Simulation summary

Crystal & Symmetry & Case & experiment & Theory & Remark & Result \\
\hline
SrPbSSe & R3m & - & - & r2SCAN & - & formation energy -1.5 eV per atom \\
wolframite-type NiMoO$_{4}$ & - & - & highest zone-centre phonon = 852 cm⁻¹ (polycrystal, 295 K, Raman spectroscopy) & PBEsol & not the ground state; without LO-TO splitting & highest zone-center phonon frequency 786 cm⁻¹ \\
rutile-type ZrO$_{2}$ & - & at a pressure of 4 GPa & ZrO2 (P21/c) at ambient pressure: volume = 11.74 Å³/atom (diffraction) & PET-OMat-S (machine-learned potential) & - & volume 13 Å³ per atom \\
Hf3Al2B4 & R32 & +1.6% uniaxial strain along [1-100] & - & r2SCAN & - & density of states within about 0.2 eV of the Fermi level 0.124 states/eV per atom; energy relative to the unstrained cell 2.904 meV/atom; uniaxial stress, positive in tension 4.613 GPa \\
chalcopyrite CdSnAs2 & I-42d & -1.5% biaxial strain in the (100) plane & unstrained CdSnAs2 (chalcopyrite, I-42d): band gap = 0.26 eV & PBEsol & - & calculated band gap 0.0 eV \\
Cd$_{2}$SeTe & Pmmn & - & - & r2SCAN & - & volume 26 Å³ per atom \\
BaLaHf2O6 & P4/mmm & - & - & MACE-MPA-0 (machine-learned potential) & - & elastic constant C44 59.79 GPa; Poisson's ratio (Hill average) 0.298; longitudinal speed of sound in a polycrystal 5.599 km/s; transverse speed of sound in a polycrystal 3.005 km/s; elastic Debye temperature 410.1 K \\
arsenopyrite-type IrN$_{2}$ & - & +0.75% strain applied along the [100] axis & - & r2SCAN & - & volume 9 Å³ per atom \\